Computed values

formula & symmetry & system & theory & remark & result & measured \\
\hline
CH$_8$N$_4$O$_4$S & P-1 & pressurized to 2 GPa & rVV10 & - & theoretical direct gap E$_g$,dir 5.148 eV & - \\
CdSnSi$_2$O$_7$ & C2 & - & M08-SO & - & theoretical direct gap E$_g$,dir 8.123 eV; median optical transition energy E$_{med}$ 16.60 eV & - \\
modified spinel dimagnesium silicate & - & (001) plane strained biaxially by +3.6%, remaining dimensions unchanged & PBEsol & - & E$_{strain}$ 28.58 meV per atom; mean biaxial stress (tension positive) 12.36 GPa & - \\
Sr$_2$CaBr$_6$ & C2/m & [001] axis strained uniaxially by +0.75% & rev-vdW-DF2 & - & mean atomic volume 34.1 Å3/atom & - \\
HfFe$_2$B$_2$ & I4/mmm & biaxial ε$_∥$ = -0.75%, (001) plane & MACE-MPA-0 (machine-learned potential) & - & E$_{strain}$ 1.633 meV per atom; mean biaxial stress (tension positive) -3.436 GPa & - \\
ordered MgSn$_{0.5}$Si$_{0.5}$N$_2$ & I-4 & biaxial ε$_∥$ = -4.5%, (001) plane & r2SCAN & - & E$_{strain}$ 29.40 meV per atom; mean biaxial stress (tension positive) -9.229 GPa & - \\
Ag$_2$HgSnSe$_3$Te & Cm & - & MACE-MPA-0+D3(BJ) (machine-learned potential) & - & mean atomic volume 29.1 Å3/atom & - \\
CrTi$_2$HfN$_4$ & R3m & - & r2SCAN & - & net spin moment 0.27 μB/atom & - \\
La$_3$Pd$_4$Pb$_4$ & Immm & - & HSE06 & - & theoretical energy band gap 0.00 eV & - \\
chalcopyrite cadmium silicon diarsenide & I-42d & - & rMS-RPBEl & - & lowest photon energy hν with α ≥ 10 μm⁻¹ 1.958 eV; optical reflectance for 589 nm light 43.47 %; n(589 nm) 4.676; Im(ñ) at 589 nm 0.933; n(193 nm) 1.332; Im(ñ) at 193 nm 2.391 & - \\
YFeIn & C2/m & - & HSE06 & doubtful: it relaxed to a cell whose proportions differ from the given one's by over 8% & net spin moment 0.90 μB/atom & - \\
Nb2NiBi & P21/m & +1% biaxial strain in the (010) plane & r2SCAN & - & mean atomic volume 18.4 Å3/atom & - \\
Cu4InGaAl2S8 & Amm2 & -1% uniaxial strain along [100] & r2SCAN & - & orientationally averaged effective hole mass (harmonic average) 0.570 m₀; E$_{strain}$ 0.647 meV per atom; uniaxial stress σ (positive in tension) -1.019 GPa & - \\
H3CdSCl3 & Pm & - & rev-vdW-DF2 & - & electron effective mass 0.24 m₀ & - \\
YInOS$_2$ & P4/nmm & - & OFR2 & - & orientationally averaged effective hole mass (harmonic average) 0.741 m₀ & - \\
FeGe$_2$ (iron digermanide) & P4/mmm & FM state & PBEsol & - & C13 68.67 GPa; C33 338.0 GPa; C44 78.01 GPa; largest on-site spin moment 0.177 μB; Hill-averaged Poisson ratio 0.253; speed of sound (longitudinal, polycrystalline) 5.650 km s⁻¹ & FeGe2 (I4/mcm): ordered moment = 1.2 μB (for Fe) \\
2H delafossite YCuO$_2$ & - & (10-10) plane strained biaxially by +2.4%, remaining dimensions unchanged & HSE06 & - & theoretical direct gap E$_g$,dir 4.146 eV & - \\
ZnSnO$_3$ (zinc tin trioxide) & I4/mcm & - & SevenNet-0 (machine-learned potential) & - & mean atomic volume 12.2 Å3/atom & - \\
ordered Ba$_{0.5}$Sr$_{0.5}$LiSb & P-3m1 & - & QSGW & - & theoretical energy band gap 1.39 eV & - \\
C$_{12}$H$_4$I$_4$O$_2$S$_4$ & P-1 & biaxial ε$_∥$ = +1%, (100) plane & rVV10 & - & theoretical energy band gap 0.00 eV & - \\
Mg2SnZnO4 & P2/m & at 16 GPa & r2SCAN & - & lattice parameter along the a axis 5.268 Å; b 2.980 Å; length of lattice vector c 5.584 Å; volumetric mass density 5.985 g/cm³; mean nearest-neighbor separation 2.080 Å & - \\
BaZnGa$_2$ & Cmcm & - & PBEsol & - & Debye temperature Θ$_D$ from the average sound velocity 220.9 K & - \\
YAg$_2$Sb & P6$_3$/mmc & - & PET-OMat-S (machine-learned potential) & - & softest optical mode frequency at q = 0 (negative if unstable) 59.12 cm⁻¹ & - \\
AgPdAu2In & P3m1 & - & HSE06 & - & density of electronic states g(E) within roughly 0.4 eV on either side of the Fermi level 0.273 states/eV per atom & - \\